Calculations on GaY6Te5 (C2/m, No. 12) with r2SCAN+D3(BJ)-ATM yield a cell volume per atom of 28.7 Å³ per atom.
With rVV10, we obtain for a 2D form of VMgI4 (P2/m, No. 10) (1 layer) a ΔH_f of -1.02 eV/atom.
Calculations on ordered Zr0.375Ti0.625N (R-3m, No. 166) with HSE06 hybrid DFT yield an electronic density of states near the Fermi level (within about 0.4 eV) of 0.313 states/eV per atom.
Calculations on a selenium-for-tellurium substitution (next to 3 Sb) in BiSb2Te3 (P-3m1, No. 164) (1 in 24) with DFT-LDA (remark: doubtful: it includes the strain energy of another functional's geometry) yield an energy of substitution of -0.07 eV.
Calculations on the (110) surface of VRuIrGa (F-43m) (8.5 Å film) with vdW-DF-cx yield a net magnetization of 0.00 μB/atom.
With rev-vdW-DF2, we obtain for ordered InTe0.4Se0.2S0.4(11-20) surface (R-3m, No. 166) (8.3 Å film) an electronic density of states near the Fermi level (within about 0.2 eV) of 0.364 states/eV per atom.
When CuCaO2 (P4/mmm) is measured, the bulk modulus is 96 GPa. With GGA-PBEsol, we obtain for CuCaO2 (Cmmm, No. 65) a compression modulus of 118 GPa.
Calculations on an antimony-for-tellurium substitution (site 3 of 4) in Cd5MgS2Te4 (P3m1, No. 156) (1 in 12) with DFT-LDA (remark: doubtful: it includes the strain energy of another functional's geometry) yield an energy of substitution of 1.38 eV.
Calculations on Pb3SeTe2(010) surface (C2/c, No. 15) (13.4 Å film) with GGA-PBEsol yield a specific surface energy of 0.34 J m⁻².
Calculations on GaAg2PdY4(10-10) surface (R-3m, No. 166) (4.3 Å film) with HSE06 hybrid DFT yield an electronic density of states near the Fermi level (within about 0.2 eV) of 0.803 states/eV per atom.
With GGA-PBEsol, we obtain for a neutral magnesium antisite on the molybdenum site in MoMgF5 (C2/c, No. 15) (28-atom cell) (remark: not the ground state) a total magnetization of the cell of 8 μ_B and a largest local magnetic moment (spin contribution) of 1.761 μ_B.
With r2SCAN+SOC, we obtain for InGa4As4Sb (Imm2) a theoretical minimum direct band gap of 0.151 eV.
Calculations on AuPd3Mg4 (R-3m, No. 166) with GGA-PBEsol yield an electronic density of states near the Fermi level (within about 0.2 eV) of 0.339 states/eV per atom.
Calculations on the (001) surface of scheelite-type CsTcO4 (I41/a) (7.0 Å film) with HSE06 hybrid DFT yield a theoretical minimum direct band gap of 5.371 eV.
Calculations on CuAgCs2Br6(100) surface (I4/mmm, No. 139) (3.7 Å film) with GGA-PBEsol yield a specific surface energy of 0.18 J m⁻².
With r2SCAN meta-GGA, we obtain for the (110) surface of Ba2IrO6 (Fm-3m) (11.4 Å film) a work function Φ of 5.35 eV.
Calculations on Co2Fe3 (I4/mmm, No. 139) with EAM (force field) yield a cell volume per atom of 11.4 Å³ per atom.
Calculations on the (11-20) surface of Pb2SnS2Te (P-3m1) (4.3 Å film) with r2SCAN meta-GGA yield a mean nearest-neighbour (NN) spacing of 2.727 Å, a vertical distance between the film's topmost and bottommost nuclei of 2.212 Å and a smallest interatomic separation of 2.620 Å.
Calculations on a hafnium-for-calcium substitution (site 2 of 3) in Ag3MgCa2 (P-3m1, No. 164) (1 in 12) with r2SCAN meta-GGA yield an electronic density of states near the Fermi level (within about 0.4 eV) of 0.528 states/eV per atom.
With GGA-PBEsol, we obtain for Co2HfB2(100) surface (I4/mmm, No. 139) (5.1 Å film) an electronic density of states near the Fermi level (within about 0.2 eV) of 0.696 states/eV per atom.
Calculations on Fe2Mg(10-10) surface (P63/mmc, No. 194) (4.1 Å film) with PBEsol+DMFT yield a largest paramagnetic-state d-shell local moment at long times of 2.458 μ_B and an instantaneous d-shell moment (maximum over sites) of 2.659 μ_B.
Calculations on the (100) surface of Pb5SSe2Te2 (Imm2) (8.8 Å film) with r2SCAN meta-GGA yield a mean nearest-neighbour (NN) spacing of 2.873 Å, a vertical distance between the film's topmost and bottommost nuclei of 7.025 Å and a smallest interatomic separation of 2.704 Å.
Calculations on the (110) surface of Co3In2O8 (C2/m) (4.9 Å film) with PET-OMat-S (machine-learned potential) yield a specific surface energy of 0.98 J m⁻².
Calculations on a phosphorus-for-nitrogen substitution in SnZr3N (Cmcm, No. 63) (1 in 6) with GGA-PBEsol yield an energy of substitution of 1.48 eV.